compound & symmetry & theory & cell volume per atom [Å3/atom] & observed \\
\hline
CsB$_{3}$O$_{5}$ & P2$_{1}$2$_{1}$2$_{1}$ & r2SCANh & 13.6 & volume 13.49 Å³/atom (diffraction) \\
PrLuSe3 & Cmcm & DFT (PBE) & 26.6 & volume 25.67 Å³/atom (193 K, diffraction) \\